compound, space group, case, functional, remark, result, experiment
Rb2CuAuCl2Br4, I4/mmm, "S substituting for Br, 1 in 12", DFT-r2SCAN, -, computed maximum bandgap in the neighbourhood of the Fermi energy 1.657 eV; computed occupied-unoccupied gap 0.000 eV, -
chalcopyrite InAgTe₂, -, "Gd_{Ag} center, 1 of 8 replaced", DFT-HSE06, "doubtful: the k-mesh, or the interpolation on it, may be too coarse", computed maximum bandgap in the neighbourhood of the Fermi energy 0.747 eV, undoped InAgTe2 (I-42d): band gap = 0.96 eV
BaBiBO4, C2/m, "neutral O interstitial, 42-atom cell", DFT-HSE06, -, computed maximum bandgap in the neighbourhood of the Fermi energy 4.100 eV; computed occupied-unoccupied gap 4.100 eV, -
Mg3BN3, P63/mmc, "As substituting for B, 1 in 8", DFT-HSE06, -, computed maximum bandgap in the neighbourhood of the Fermi energy 1.969 eV; computed occupied-unoccupied gap 1.969 eV, -
Sn₂ZrHf₂S₁₀, Cm, "V_{S}× center (site 3 of 10), simulation box of 30 atoms", HSE06+D3(BJ), -, computed maximum bandgap in the neighbourhood of the Fermi energy 0.900 eV; computed occupied-unoccupied gap 0.191 eV, -
Ge6S3Se2Te, Cm, -, vdW-DF3-opt1, -, computed maximum bandgap in the neighbourhood of the Fermi energy 0.264 eV; computed occupied-unoccupied gap 0.264 eV, -
Zn3GeTe2F6, C2, -, HSEsol, -, computed maximum bandgap in the neighbourhood of the Fermi energy 2.766 eV; computed occupied-unoccupied gap 2.766 eV, -
ZnCd₃S₄, Pm, "V_{Cd}× center (site 2 of 6), simulation box of 32 atoms", CAM-B3LYP, "doubtful: the run may have ended in a false, metastable or unconverged electronic or spin state", computed maximum bandgap in the neighbourhood of the Fermi energy 2.030 eV; computed occupied-unoccupied gap 0.000 eV, -
Zn₂STe, P3m1, "Al_{Zn} center (site 1 of 8), 1 of 24 replaced", DFT-HSE06, -, computed maximum bandgap in the neighbourhood of the Fermi energy 0.972 eV; computed occupied-unoccupied gap 0.000 eV, undoped ZnS0.5Te0.5 (alloy): band gap = 2.36 eV
Ba3In2O4S2, I4/mmm, "neutral S vacancy, 33-atom cell", DFT-HSE06, -, computed maximum bandgap in the neighbourhood of the Fermi energy 0.391 eV; computed occupied-unoccupied gap 0.391 eV; total spin moment ms of the cell 0.000 μ_B; maximum local spin moment 0.000 μ_B, -
Al2SnWO8, Cm, -, DFT-HSE06, -, computed maximum bandgap in the neighbourhood of the Fermi energy 3.471 eV; computed occupied-unoccupied gap 3.471 eV, -
Cd₈Se₇Te, Pm, "V_{Se}× center (site 2 of 5), simulation box of 32 atoms", HISS, -, computed maximum bandgap in the neighbourhood of the Fermi energy 2.301 eV; computed occupied-unoccupied gap 2.301 eV, -
Zn₅HgSeTe₅, Cm, "V_{Te}× center (site 2 of 5), simulation box of 36 atoms", GW (G0W0 from r2SCAN), -, computed maximum bandgap in the neighbourhood of the Fermi energy 1.438 eV; computed occupied-unoccupied gap 1.438 eV, -
PdNa₂Se₂, Cmc2₁, "Cl_{Se} center (site 2 of 2), 5% Cl doping", optB88-vdW, -, computed maximum bandgap in the neighbourhood of the Fermi energy 0.598 eV; computed occupied-unoccupied gap 0.000 eV, -
delafossite AlAgO₂, R3̄m, "Ag-site vanadium, 1 of 7 replaced", DSH, doubtful, computed maximum bandgap in the neighbourhood of the Fermi energy 1.211 eV, "undoped AlAgO2 (3-layer polytype, R-3m): band gap = 3.2 eV (powder, diffuse reflectance)"
Pb₅SSe₂Te₂, Fmm2, "Sb_{Te} center (site 1 of 2), 1 of 6 replaced", DFT-HSE06, -, computed maximum bandgap in the neighbourhood of the Fermi energy 0.434 eV; computed occupied-unoccupied gap 0.000 eV, -
Ba3MgFe2O9, P-3m1, "Ru substituting for Fe, 1 in 6", r2SCAN+rVV10, -, computed maximum bandgap in the neighbourhood of the Fermi energy 0.451 eV; computed occupied-unoccupied gap 0.451 eV, -
HfGa₂MgO₆, R3, -, DD-PBE0, -, computed maximum bandgap in the neighbourhood of the Fermi energy 5.992 eV; computed occupied-unoccupied gap 5.992 eV, -
Ba5In4S7Te4, Imm2, -, SG4, -, computed maximum bandgap in the neighbourhood of the Fermi energy 1.211 eV; computed occupied-unoccupied gap 1.211 eV, band gap = 2.13 eV (optical absorption edge)
Ga6AlAs7, Imm2, "S substituting for As (site 2 of 4), 1 in 14", DFT-HSE06, -, computed maximum bandgap in the neighbourhood of the Fermi energy 1.103 eV; computed occupied-unoccupied gap 0.000 eV, -
Pt₃Rb₂S₄, Fmmm, "Bi_{S} center, 1 of 16 replaced", DFT-PBEsol, "doubtful: the moment doesn't fit the electron count, so bands are partly filled on this k-mesh", computed maximum bandgap in the neighbourhood of the Fermi energy 1.005 eV; computed occupied-unoccupied gap 0.000 eV, -
Ga₄InSb₅, I4̄, "Pb_{Ga} center, 1 of 12 replaced", DFT-HSE06, -, computed maximum bandgap in the neighbourhood of the Fermi energy 0.205 eV; computed occupied-unoccupied gap 0.000 eV, -
ZrSe₂Br₂, C2/m, "Seᵢ× center, simulation box of 30 atoms", DD-RSH-CAM, -, computed maximum bandgap in the neighbourhood of the Fermi energy 2.255 eV; computed occupied-unoccupied gap 2.255 eV, -
Mo₃WS₃Te₅, Pm, "V_{S}× center (site 2 of 3), simulation box of 24 atoms", r2SCAN0, -, computed maximum bandgap in the neighbourhood of the Fermi energy 1.184 eV; computed occupied-unoccupied gap 1.184 eV, -